First-principles data

As measured, CdSe0.4Te0.6 (alloy) has a band gap of 1.32 eV (minimum of gap versus composition). DFT-PBEsol gives orthorhombic Cd5Se2Te3 (Imm2, orthorhombic) a calculated widest gap near the Fermi level of 0.426 eV and a calculated gap between filled and empty levels of 0.426 eV.

DD-RSH-CAM gives a Re substitutional on Zn (Re_Zn) in monoclinic ZnAg2SiO4 (Pc, monoclinic) (on 1 of 4 sublattice sites) a calculated widest gap near the Fermi level of 2.270 eV, a calculated gap between filled and empty levels of 2.270 eV, a net spin moment of the cell of 3 μB and a largest spin moment on one atom of 1.738 μB.

hybrid DFT (HSE06) gives Be2PN3 (Cmc21) a calculated widest gap near the Fermi level of 6.340 eV and a calculated gap between filled and empty levels of 6.340 eV.

hybrid DFT (HSE06) gives a neutral Cs vacancy in CsAgO (I4/mmm) (36-atom cell) a calculated widest gap near the Fermi level of 2.531 eV, a calculated gap between filled and empty levels of 0.112 eV, a net spin moment of the cell of 1 μB and a largest spin moment on one atom of 0.200 μB.

hybrid DFT (HSE06) gives a Cd substitutional on In (Cd_In) (next to 4 As) in triclinic Ga5In2P2As5 (P1, triclinic) (on 1 of 4 sublattice sites) a calculated widest gap near the Fermi level of 1.063 eV and a calculated gap between filled and empty levels of 0.000 eV.

AK13 predicts that a neutral Ga-on-In antisite (site 1 of 5) in In5Ga3Te4Se4 (Cm) (48-atom cell) has a calculated widest gap near the Fermi level of 0.835 eV and a calculated gap between filled and empty levels of 0.835 eV.

hybrid DFT (HSE06) gives Te substituting for Sb in In2Al2As3Sb (P3m1) (1 in 4) a calculated widest gap near the Fermi level of 0.871 eV and a calculated gap between filled and empty levels of 0.000 eV.

TM gives a Pb substitutional on Sn (Pb_Sn) in monoclinic SnLa2BaO6 (P21/c, monoclinic) (on 1 of 4 sublattice sites) a calculated widest gap near the Fermi level of 2.913 eV and a calculated gap between filled and empty levels of 2.913 eV.

SCAN gives Mo3S5Se (P3m1) a calculated widest gap near the Fermi level of 0.700 eV and a calculated gap between filled and empty levels of 0.700 eV.

Experimentally, InSb (cubic, F-43m) has a band gap of 0.18 eV (300 K). hybrid DFT (HSE06) gives trigonal indium antimonide (P3m1, trigonal) a calculated widest gap near the Fermi level of 0.436 eV and a calculated gap between filled and empty levels of 0.436 eV.

Experimentally, Li2O (Fm-3m) has a band gap of 8.0 eV. GLLB-SC gives α-lithium oxide a calculated widest gap near the Fermi level of 9.273 eV and a calculated gap between filled and empty levels of 9.273 eV.

hybrid DFT (HSE06) predicts that neutral H in an interstitial position (H_i) in tetragonal SnSi5C6 (P-4m2, tetragonal) (48-atom supercell) has a calculated widest gap near the Fermi level of 1.527 eV and a calculated gap between filled and empty levels of 0.000 eV.

DFT (r2SCAN) predicts that a neutral Sr-site vacancy (V_Sr) in tetragonal AgSr2LiO4 (P4/mmm, tetragonal) (32-atom supercell) has a calculated widest gap near the Fermi level of 0.873 eV and a calculated gap between filled and empty levels of 0.000 eV.

DFT (r2SCAN) gives CdCN2 (R-3m) a calculated widest gap near the Fermi level of 2.783 eV and a calculated gap between filled and empty levels of 2.783 eV.

When undoped AlBaBO3F2 (P-62c) is measured, the optical gap is 7.52 eV (UV absorption edge). hybrid DFT (HSE06) gives a neutral Al-site vacancy (V_Al) in hexagonal AlBaBO3F2 (P63/m, hexagonal) (48-atom supercell) a calculated widest gap near the Fermi level of 5.266 eV, a calculated gap between filled and empty levels of 2.217 eV, a net spin moment of the cell of 3 μB and a largest spin moment on one atom of 0.588 μB.

r2SCAN+D3(BJ) gives a neutral O-site vacancy (V_O) (site 2 of 3) in triclinic Nb2SnBaO8 (P-1, triclinic) (36-atom supercell) a calculated widest gap near the Fermi level of 3.042 eV and a calculated gap between filled and empty levels of 1.516 eV.